DFT results

FeAl6Si2 (No. 189), Ga-on-Si substitution, substitution level 1/6 by r²SCAN -> D(E) averaged from about 0.4 eV below to about 0.4 eV above EF 0.362 states/eV per atom
Ni3B (No. 82) by SevenNet-0 (machine-learned potential) -> V/N 9 Å³/atom; vs expt.: Ni3B (Pnma): volume 9.48 Å³/atom (293 K, diffraction)
Ta4VN5 (No. 187), neutral interstitial B atom, 40-atom supercell, elemental reference states by r²SCAN -> ΔEf 4.3 eV
RhAl6Ge2 (No. 189), (10-10) slab, 17.5 Å thick by HSE06 -> calculated band gap Eg 0.0 eV
2H-SnS2, Se-on-Sn substitution, substitution level 1/9 by HSE06 -> calculated widest gap in the density of states around EF 2.181 eV, calculated energy gap between occupied and unoccupied states 2.181 eV; vs expt.: undoped SnS2 (CdI2 type, P-3m1): band gap 2.22 eV (single crystal, 300 K, indirect, allowed transitions, optical absorption)
Ca2YAgSe4 (P2/m), neutral Ag vacancy, 32-atom cell by HSE06 -> calculated energy gap between occupied and unoccupied states 0.000 eV
ZrW2MoS8 (No. 25) by r2SCAN+D3(BJ) -> D(E) averaged from about 0.4 eV below to about 0.4 eV above EF 0.244 states/eV per atom
Ge11Si (No. 6), neutral Si-site vacancy, 48-atom host supercell, Si-rich regime by MACE-MPA-0 (machine-learned potential) -> ΔEf 1.8 eV
spinel Ni2GeO4, Li-on-Ni substitution, substitution level 1/8 by r²SCAN -> substitutional energy -1.1 eV
alpha-NaVO3 (C2/c), (001) surface, 11.1 Å film by HSE06 -> calculated band gap Eg 4.8 eV; vs expt.: bulk NaVO3 (C2/c): band gap 3.1 eV (powder, 295 K, diffuse reflectance)
MgZn2SSe2 (I-4m2), neutral Se vacancy, 54-atom cell by HSE06 -> mean radial shift ⟨Δr⟩ of the defect's first neighbours (negative if inward) -0.279 angstrom, largest host-atom relaxation distance 0.286 angstrom
HfTi3Se8 (No. 164) by r2SCAN+D3(BJ) -> D(E) averaged from about 0.4 eV below to about 0.4 eV above EF 0.243 states/eV per atom, excess enthalpy over a mechanical mixture of P-3m1 HfSe2 and P-3m1 TiSe2 12.76 meV atom⁻¹
In2TiF6 (No. 12) by GGA-PBEsol -> calculated minimum direct band gap 1.695 eV
Ti5Rh3 (No. 123), Ta-on-Ti substitution (site 1 of 3), substitution level 1/20 by HSE06 -> substitutional energy 1.2 eV
RbAlO2 (I-42d), (110) surface, 7.9 Å film by GGA-PBEsol -> calculated band gap Eg 2.9 eV
Sn2Si7C (No. 160), (11-20) slab, 7.7 Å thick by GGA-PBEsol -> workfunction 4.5 eV
KMnF4 (No. 14), neutral interstitial O atom, 24-site supercell by r²SCAN -> largest host-atom relaxation distance 1.232 angstrom
Ca2NiAuN (No. 123) by LDA -> D(E) averaged from about 0.4 eV below to about 0.4 eV above EF 0.494 states/eV per atom
Cu2Te (Cmcm), sheet, 2 layers by r2SCAN+D3(BJ) (remark: doubtful: the k-mesh, or the interpolation on it, may be too coarse) -> D(E) averaged from about 0.2 eV below to about 0.2 eV above EF 0.566 states/eV per atom
CaMgScIn (No. 216), Y-on-Sc substitution, substitution level 1/8 by SOGGA -> D(E) averaged from about 0.4 eV below to about 0.4 eV above EF 0.690 states/eV per atom
Y5Sc3 (No. 99) by r2SCAN+SOC -> D(E) averaged from about 0.4 eV below to about 0.4 eV above EF 1.719 states/eV per atom
Sr3Ca4Zn (P4/mmm), neutral Ca-on-Sr antisite (site 1 of 2), 32-atom cell, from the pure elements by PET-MAD-S 1.6 (machine-learned potential) -> ΔEf 0.0 eV
MgNi3 (No. 194), (0001) slab, 4.1 Å thick by HSE06 (remark: doubtful) -> workfunction 3.8 eV
MoWNi6Ga4 (No. 139) by MACE-MPA-0 (machine-learned potential) -> VRH shear modulus G 61.53 GPa, Young's modulus (Voigt–Reuss–Hill average) 166.8 GPa, highest Γ-point phonon frequency of the simulation cell 241.9 cm⁻¹, excess enthalpy over a mechanical mixture of P4/mmm WNi3Ga2 and P4/mmm MoNi3Ga2 -3.522 meV atom⁻¹, polycrystalline Poisson's ratio ν (Hill average) 0.355, longitudinal wave velocity of the polycrystalline aggregate 5.236 km/s